Crystal & Symmetry & Case & Theory & Remark & Result & measured \\
\hline
HfSeCl2 & R3m & - & HSE06 hybrid DFT & doubtful: the cell is unstable against strain in DFT & elastic stiffness c11 104.8 GPa; elastic stiffness c12 125.0 GPa; elastic stiffness c13 30.82 GPa; elastic stiffness c33 125.1 GPa; elastic stiffness c44 29.92 GPa & - \\
CdSn3Se4 & R-3m & R3m order with 25% unlike pairs & r2SCAN meta-GGA & - & mass density 6.206 g/cm³; average nearest-neighbor distance 2.955 Å; cell length a 4.216 Å; lattice parameter c 81.83 Å & - \\
C$_{16}$H$_6$Cl$_2$N$_4$ & P2$_1$/c, monoclinic & - & r²SCAN+D3(BJ) & - & effective mass of electrons 2.51 mₑ & - \\
Pt5NiZn4 & P4/mmm & - & DFT-LDA & - & net spin moment 0.06 μB/atom & - \\
Li4HF3 & Pm-3m & - & WC & without LO-TO splitting & highest optical phonon frequency at Γ 933 1/cm & - \\
Be$_2$PN$_3$ & Cmc2$_1$, orthorhombic & - & DFT (PBEsol) & - & average volume per atom 7.9 Å^3/atom & - \\
Pb$_3$CdSe$_2$Te$_2$ & R$\bar{3}$m, rhombohedral & - & r2SCAN meta-GGA & - & E$_f$ -0.56 eV/atom & - \\
GaB$_4$P$_5$ & R3m, rhombohedral & - & DFT (PBEsol) & - & average volume per atom 13.0 Å^3/atom & - \\
Y$_2$TiFe$_3$Ge$_4$ & C222, orthorhombic & - & DFT (PBEsol) & - & mean density of states in a window of roughly ±0.2 eV centred on E$_F$ 0.758 states/eV per atom; spin polarization near the Fermi level -27.80 %; maximum local spin moment 2.233 Bohr magnetons & - \\
Hg2Mg5S4Se3 & R3m & +4.5% biaxial strain in the (11-20) plane & DFT (PBEsol) & - & average volume per atom 26.0 Å^3/atom & - \\
CuAgSbO$_3$ & Pc, monoclinic & - & BEEF-vdW & doubtful & m$_h$* (harmonic average over directions) 3.009 mₑ & - \\
AgPSe & Pnma, orthorhombic & -0.8% biaxial strain in the (001) plane & r2SCAN meta-GGA & - & cell length a 12.31 Å; lattice parameter b 3.622 Å; lattice parameter c 6.065 Å; mass density 5.347 g/cm³; average nearest-neighbor distance 2.289 Å; min. P–1NN distance 2.234 Å & - \\
Zr$_2$Ti$_2$MoC$_4$ & Cm, monoclinic & -1.5% biaxial strain in the (001) plane & DFT (PBEsol) & - & average volume per atom 12.0 Å^3/atom & - \\
TaNb$_2$VN$_4$ & Pmm2, orthorhombic & at 6 GPa & PET-MAD-S 1.6 (machine-learned potential) & without LO-TO splitting & highest optical phonon frequency at Γ 733 1/cm & - \\
Sc$_2$BC$_2$ & I4/mmm, tetragonal & +0.75% biaxial strain in the (001) plane & DFT (PBEsol) & - & lowest optical phonon frequency at Γ (imaginary shown as negative) 208.8 1/cm & - \\
CrAl$_3$ & I4/mmm, tetragonal & - & DFT (PBEsol) & - & average volume per atom 14.1 Å^3/atom & - \\
CsScH2P2O8 & P21/c & +4.5% uniaxial strain along [100] & r2SCAN meta-GGA & without LO-TO splitting & highest optical phonon frequency at Γ 3653 1/cm & - \\
TiFe5Co3 & Imm2 & - & r2SCAN meta-GGA & doubtful & average volume per atom 11.9 Å^3/atom & - \\
NbAu & P4/mmm, tetragonal & - & LAK & - & mean density of states in a window of roughly ±0.2 eV centred on E$_F$ 0.730 states/eV per atom; ⟨v$_F$⟩ 5.735 10⁵ m/s & - \\
Co$_2$In & P6$_3$/mmc, hexagonal & - & PET-OMat-S (machine-learned potential) & - & lowest optical phonon frequency at Γ (imaginary shown as negative) -96.39 1/cm & - \\
C$_{14}$H$_{12}$CoN$_2$O$_{10}$ & P$\bar{1}$, triclinic & at 4 GPa & r²SCAN+rVV10 & - & average volume per atom 8.0 Å^3/atom & C14H12CoN2O10 (P-1) at ambient pressure: volume 9.77 Å³/atom (293 K, diffraction) \\
Cu$_2$ZnSnO$_4$ & P1, triclinic & - & r2SCAN meta-GGA & - & ΔE vs. C2/m order 19.23 meV/atom & - \\
Y$_3$PdAg$_2$ & P4/mmm, tetragonal & - & r²SCAN+rVV10 & - & mean density of states in a window of roughly ±0.2 eV centred on E$_F$ 0.736 states/eV per atom & - \\
W$_2$IrAg & Pmm2, orthorhombic & at 4 GPa & MACE-MPA-0 (machine-learned potential) & - & average volume per atom 15.4 Å^3/atom & - \\
Mg$_5$HgS$_4$Se$_2$ & P3m1, trigonal & - & DFT (PBEsol) & - & theoretical energy band gap 1.21 eV & - \\
Rb$_3$CoH$_6$ & Fm$\bar{3}$m, cubic & - & PBEsol+DMFT & - & long-time d-shell moment in the paramagnet (maximum over sites) 0.034 Bohr magnetons; largest instantaneous d-electron local moment 1.169 Bohr magnetons & - \\
Cd$_3$MnS$_2$Se$_2$ & R$\bar{3}$m, rhombohedral & - & HSE06 hybrid DFT & - & net spin moment 0.62 μB/atom & - \\
La$_4$CuAg$_2$In & R$\bar{3}$m, rhombohedral & - & PET-MAD-S 1.6 (machine-learned potential) & without LO-TO splitting & highest optical phonon frequency at Γ 123 1/cm & - \\
Zr$_8$Co$_3$Cu & C222, orthorhombic & -1% biaxial strain in the (010) plane & EAM (force field) & - & average volume per atom 17.9 Å^3/atom & - \\
In3Al2P3Sb2 & Imm2 & +0.5% uniaxial strain along [100] & r2SCAN meta-GGA & - & cell length a 4.264 Å; lattice parameter b 4.243 Å; lattice parameter c 29.82 Å; mass density 4.522 g/cm³; average nearest-neighbor distance 2.553 Å; min. Al–1NN distance 2.436 Å & - \\
C$_4$O$_2$S$_4$ & P2$_1$/c, monoclinic & at 1 GPa & r²SCAN+D3(BJ)-ATM & - & theoretical energy band gap 2.65 eV & - \\
KNaBeGeCl$_6$ & R3, rhombohedral & +2% biaxial strain in the (0001) plane & r2SCAN meta-GGA & doubtful & m$_h$* (harmonic average over directions) 4.961 mₑ & - \\